Simulation summary

PBEsol+SOC gives Zr₂PbB (space group R-3m, No. 166) a volume of 19 Å³ per atom.

SevenNet-0 (machine-learned potential) predicts that Pb3Mg3SSe5 (space group P3m1) (+3% shear strain between [0001] and [1-100]) has an energy relative to the unstrained cell of 2.209 meV/atom and a shear stress of 0.965 GPa.

AM05 gives niobium monotelluride (NbTe) (space group P6₃/mmc, No. 194) a bulk modulus of 130 GPa.

r2SCAN+D3(BJ) gives beta-diarsenic tritelluride (space group R-3m, No. 166) (uniaxial strain ∥ [0001]: +2.4%, transverse dimensions constant) an energy relative to the unstrained cell of 1.509 meV/atom and a uniaxial stress, positive in tension of 0.718 GPa.

HSE06 predicts that CaSn2Se3 (space group P-3m1) has a calculated smallest direct gap of 0.780 eV and a median energy of the optical transitions of 3.531 eV.

PBEsol+DMFT predicts that La₃LuCo₄Sn₂ (space group Amm2, No. 38) has a largest lasting moment of a d shell in the paramagnet of 0.431 μB, a largest instantaneous moment of a d shell of 1.479 μB and a mass enhancement of the quasiparticles of 1.618.

r²SCAN predicts that LaNi₃PtIn₆ (space group Amm2, No. 38) has a density of states within about 0.4 eV of the Fermi level of 0.430 states/eV per atom.

r²SCAN gives BaTi₂AlO₆ (space group Cm, No. 8) a largest spin moment on one atom of 0.763 μB.

Experimentally, SrO2 (I4/mmm) has a volume of 13.76 Å³/atom (diffraction). r²SCAN predicts that strontium dioxide (SrO₂) (space group C2/c, No. 15) has a volume of 15 Å³ per atom.

HSE06 gives NaLiZnTe₂ (space group P3m1, No. 156) a lattice constant a of 4.471 Å, a lattice constant c of 7.656 Å, a density of 4.392 g/cm³, a mean distance to the nearest neighbour of 2.773 Å, a shortest distance from Li to its first shell of neighbours of 2.692 Å and a longest distance from Li to its first shell of neighbours of 3.189 Å.

r²SCAN predicts that Mn₄GaC₂As (space group P-6m2, No. 187) has a reflectance at 589 nm of 52.87 %, a refractive index at 589 nm of 3.541, a refractive index at 193 nm of 1.464 and an extinction coefficient at 193 nm of 2.565.

PET-MAD-S 1.6+D3(BJ) (machine-learned potential) predicts that HfZr₂Se₆ (space group P-31c, No. 163) (biaxially strained by -1% in the (0001) plane) has an energy relative to the unstrained cell of 2.206 meV/atom and a mean in-plane stress, positive in tension of -1.390 GPa.

PET-OMAD-S (machine-learned potential) gives PbSi3CGe3 (space group P3m1) a bulk modulus of 76 GPa.

PET-OMat-S (machine-learned potential) predicts that Pb₂MgSn₂Se₅ (space group R-3m, No. 166) has a shear modulus (Hill average) of 22.63 GPa, a Young's modulus (Hill average) of 58.56 GPa, an elastic constant C11 of 70.49 GPa, an elastic constant C12 of 29.46 GPa, an elastic constant C13 of 38.34 GPa and an elastic constant C33 of 74.30 GPa.

HSE06 predicts that Ga2Sc3N5 (space group I4/mmm) has a calculated smallest direct gap of 1.525 eV.

TPSSh predicts that K2GeI6 (space group I4/m) has a calculated smallest direct gap of 0.914 eV.

r²SCAN gives AgAu₅In₄Sb₄ (space group P-1, No. 2) (under an applied pressure of 3 GPa) a density of states within about 0.4 eV of the Fermi level of 0.356 states/eV per atom.

LDA predicts that Ge₂CdBi₂ (space group I4/mmm, No. 139) has a density of states within about 0.2 eV of the Fermi level of 0.424 states/eV per atom.

PBEsol predicts that SnSeTe (space group C2/m, No. 12) (biaxially strained by -1% in the (100) plane) (remark: doubtful: the average over energy may be far from the value at the Fermi level itself, and can even change the other way) has a density of states within about 0.2 eV of the Fermi level of 0.432 states/eV per atom.

r²SCAN gives MgIr₂Ga₂ (space group P4/mbm, No. 127) a lattice constant a of 7.236 Å, a lattice constant c of 2.881 Å, a density of 12.07 g/cm³ and a mean distance to the nearest neighbour of 2.584 Å.

SG4 gives BeCd₃Se₂Te₂ (space group Pmm2, No. 25) an extinction coefficient at 193 nm of 2.160.

In experiments on unstrained UMn2Ge2 (I4/mmm), the saturation moment per atom is 1.23 μB (single crystal, pulsed-field magnetisation along the easy c axis). AM05 predicts that UMn₂Ge₂ (space group I4/mmm, No. 139) (biaxially strained by +3.6% in the (001) plane) has a net moment of 1.1 μB per atom.

MS0 predicts that lead orthogermanate (Pb₂GeO₄) (space group I4/mmm, No. 139) has an onset of strong absorption (10 per μm) of 3.169 eV, a reflectance at 589 nm of 22.38 %, a refractive index at 589 nm of 2.796, an extinction coefficient at 589 nm of 0.000, a refractive index at 193 nm of 2.673 and an extinction coefficient at 193 nm of 1.974.

r²SCAN gives Ir₃TiAl₄ (space group P2/m, No. 10) a density of states within about 0.2 eV of the Fermi level of 0.417 states/eV per atom.

AM05 gives MnCo₃Ga₄ (space group P4/mmm, No. 123) a calculated band gap of 0.0 eV.

SevenNet-0 (machine-learned potential) predicts that ScHOSe (space group P21/m) (remark: without LO-TO splitting) has a top optical phonon of 3594 cm⁻¹.

vdW-DF-cx gives CdSnBr₆ (space group R-3, No. 148) a volume of 29 Å³ per atom.

r2SCAN+D3(BJ) predicts that SbOCl₃ (space group C2/m, No. 12) has a density of 3.558 g/cm³, a mean distance to the nearest neighbour of 2.205 Å, a lattice constant a of 12.56 Å, a lattice constant b of 3.783 Å, a lattice constant c of 10.93 Å and a β of the conventional cell of 118.7 °.

Experimentally, unstrained Ge (P43212) has a volume of 20.45 Å³/atom (diffraction). LDA predicts that germanium-III (biaxially strained by +1.5% in the (100) plane) has a volume of 21 Å³ per atom.

PBEsol+DMFT gives MnBAsO (space group Pmc2₁, No. 26) (under an applied pressure of 3 GPa) a largest lasting moment of a d shell in the paramagnet of 4.037 μB and a largest instantaneous moment of a d shell of 4.140 μB.

mBEEF gives V₂Rh₂In (space group I4/mmm, No. 139) (at the lattice parameters of Ta₂Rh₂In) a density of states within about 0.2 eV of the Fermi level of 0.902 states/eV per atom.

MS2 predicts that Cu₂HgSiO₄ (space group Pmn2₁, No. 31) (uniaxial strain ∥ [010]: -2.25%, transverse dimensions constant) has a calculated band gap of 0.0 eV.